DFT results

[DFT (PBEsol)] B2 Ca1 Ir2 (space group Fddd): average volume per atom = 14.5 Å³/atom; vs measured: volume = 14.59 Å³/atom (diffraction)
[DFT (PBEsol)] B5 In1 P3 Sb3 (space group P3m1): average volume per atom = 16.6 Å³/atom
[PET-OMat-S (machine-learned potential)] orthorhombic WP: average volume per atom = 14.7 Å³/atom; vs measured: volume = 14.39 Å³/atom (diffraction)
[optB88-vdW] Ag2 Mg1 S1 Se3 Sn1 (space group Cm): average volume per atom = 26.9 Å³/atom
[DFT (PBEsol)] Mg1 N2 Nb1 (space group R-3m): average volume per atom = 10.3 Å³/atom
[PET-OMAD-S (machine-learned potential)] N1 Nb1 O2 Sr1 (space group P4mm): average volume per atom = 13.6 Å³/atom
[HISS] Ag2 Ga1 S1 Sc1 Se3 (space group P1): average volume per atom = 25.4 Å³/atom
[OFR2] K2 O6 Ru1 Ti1 (space group Fm-3m): average volume per atom = 11.6 Å³/atom
[HSE06 hybrid DFT] Ag1 Pt1 W1 (space group P4/nmm), +2.4% (001) biaxial strain: average volume per atom = 16.4 Å³/atom
[r2SCAN meta-GGA] Ba1 Cu2 In1 (space group R3m): average volume per atom = 25.2 Å³/atom
[SCAN] Rb1 Rh1 Te2 (space group R3m): average volume per atom = 29.1 Å³/atom
[HSE06 hybrid DFT] Hg1 W8 (space group I4/mmm): average volume per atom = 16.3 Å³/atom